Computed values

According to a calculation of effective masses (r²SCAN on HSE06's structure, without spin-orbit coupling), wurtz-stannite Cu2CdSiS4 has a minimum eigenvalue of the hole effective-mass tensor of 0.61 m₀, an effective hole mass m_h* along the direction of largest mass of 2.96 m₀, a separation ΔE between the top valence band and the next lower band at the hole band edge of 0.11 eV, a minimum energy separation to the next conduction band for states near the CBM of 0.64 eV, a closest approach in energy of the top valence band to the next lower band around the VBM of 0.07 eV and an energy of the lowest opposite-spin conduction state above the conduction band minimum of 0.00 eV.
At the DFT (r2SCAN) level, Ra3Pd2AgCd3 (space group P-62m) shows an E_f of -0.3 eV per atom.
According to rev-vdW-DF2, Li2PdBr6 (space group P-31m) has a net spin moment of 0.0 μB/atom.
According to r²SCAN, for the best-conducting or the mean polarisation, LiCu2Al (space group Fm-3m) has an energy ħω_pl of the lowest plasma resonance (highest-conductivity or mean polarisation) of 13.59 eV.
According to DFT (r2SCAN), NaCdVO4 (space group Cmcm) has a cell volume per atom of 13 Å^3/atom. Experiment gives NaCdVO4 (Cmcm) a volume of 13.19 Å³/atom (diffraction).
At the hybrid DFT (HSE06) level, erlichmanite (OsS2) shows a computed E_g of 0.8 eV. Experimentally, it has an optical gap of 2.0 eV (pyrite, polycrystal).
At the PBE, from the optical spectrum level, Os2ZrAl (space group Fm-3m) (wavelength: 633, thickness: 10) shows a Drude plasma frequency of 4.85 eV.
According to DFT (PBE), CaRhP (space group Pnma) has an E_f of -1.0 eV per atom.
At the r²SCAN+rVV10 level, BaLaAgCl6 (space group P3) shows a computed E_g of 3.9 eV.
At the DFT (PBEsol) level, Cs2CeF6 (space group Fm-3m) shows a net spin moment of 0.0 μB/atom.
According to DD-RSH-CAM with spin-orbit coupling, Ga3AsSe2 (space group P3m1) has a computed E_g of 1.3 eV.
According to r²SCAN+rVV10, Pr2Pt2Te (space group R-3m) has a cell volume per atom of 27 Å^3/atom.
At the hybrid DFT (HSE06) level, double perovskite Ba2ScSbO6 shows a computed E_g of 5.4 eV. When Ba2ScSbO6 (Fm-3m) is measured, the band gap is 4.2 eV (powder, diffuse reflectance).
According to rev-vdW-DF2, BaHSCl (space group C2/m) has an E_f of -1.6 eV per atom.
At the r²SCAN+U level, Li6NiCo2O6F3 (space group P-1) shows a net spin moment of 0.0 μB/atom.
At the r²SCAN+rVV10, from the optical spectrum level, NaTa2Nb2O6 (space group P4/mmm) shows a Drude plasma frequency of 3.45 eV.
At the a calculation of effective masses (r²SCAN on HSE06's structure, without spin-orbit coupling) level, NaLiSnTeO6 (space group R3) shows a minimum eigenvalue of the hole effective-mass tensor of 3.06 m₀, an effective hole mass m_h* along the direction of largest mass of 6.56 m₀, a separation ΔE between the top valence band and the next lower band at the hole band edge of 0.05 eV, a smallest r²SCAN direct gap between the first and second conduction bands near the band edge of 5.00 eV and a closest approach in energy of the top valence band to the next lower band around the VBM of 0.00 eV.
According to r²SCAN+rVV10, RhO(OH) (space group R3m) has a net spin moment of 0.0 μB/atom.
According to r²SCAN+rVV10, anti-rutile Ti2N has a width of the photon-energy range with indefinite permittivity of 0.00 eV, a CIELAB chroma C*_ab of 4, a CIELAB L* of 76, a color coordinate a* of -3, a colour coordinate b* of 2 and a minimum plasma energy over polarizations of 3.17 eV.
At the PBEsol against the same mixture level, Mo6IrSi (space group Pm-3) (compare: mixture) shows an E(compound) − E(competing-phase mixture) in PBEsol of 26 meV per atom.
According to DFT (PBE), Ni2RhSb (space group P4/mmm) has a density ρ of 10.21 g cm⁻³, an energy relative to competing phases of 50 meV per atom, a cohesion energy of 4.67 eV per atom and a total density of states (TDOS) at E_F of 0.54 per eV per atom.
At the r²SCAN+rVV10 level, MgV2O6 (space group C2) shows a computed E_g of 3.3 eV.
According to DFT (PBEsol), NaGa4 (space group I4/mmm) has a ratio of the largest to the smallest principal resistivity of 4.12, a phonon contribution to the resistivity at T = 300 K along the best-conducting axis of 10.24 micro-ohm cm, a 300 K nanowire resistivity for a square cross section 8 nm on a side of 25.4 micro-ohm cm, a Drude scattering time τ at 300 K of 11.4 fs, a PBEsol plasma energy of 5.60 eV and a ρ_ph(77 K) from Ziman's resistivity formula of 2.62 micro-ohm cm.
According to hybrid DFT (HSE06), 2H-MoS2 (space group P63/mmc) has a computed minimum vertical gap between the valence and conduction bands of 2.12 eV.